{"formula": "Ca2PdH4", "sg": "I4/mmm", "case": "temperature: 600, bands: hse06, doping: 20", "xc": "r²SCAN's bands fitted to HSE06's (with spin-orbit coupling)", "bandgap of the input band structure (HSE06 with spin-orbit coupling, negative if the bands overlap) [eV]": 0.61}
{"formula": "SmBiB2O6", "sg": "P-1", "case": "window: 950 1250", "xc": "r2SCAN", "ν of the strongest IR band within 950–1250 cm⁻¹ [cm⁻¹]": 958, "maximum IR mode intensity (950–1250 cm⁻¹) [km/mol per formula unit]": 1175, "volume-normalized sum of IR mode intensities from 950 to 1250 cm⁻¹ [km/mol per Å³]": 19.70, "intensity of the strongest IR band in the 950–1250 cm⁻¹ region relative to the total IR intensity at all frequencies [%]": 11, "highest Γ-point phonon frequency without LO–TO splitting [cm⁻¹]": 1162}
{"formula": "Th2Se4SCl", "sg": "Pmm2", "xc": "r²SCAN+rVV10, for the best-conducting or the mean polarisation", "photon energy for an interband contribution of 1 to the imaginary permittivity (light polarized along the best-conducting direction or polarization-averaged) [eV]": 1.50, "ħω_p of the lowest plasmon (most conductive polarisation or polarisation average) [eV]": 15.30}
{"formula": "Ni2SbTe2", "sg": "P63/mmc", "expt.": "volume 20.63 Å³/atom (diffraction)", "xc": "r²SCAN+rVV10", "volume per atom [Å³ per atom]": 20.8}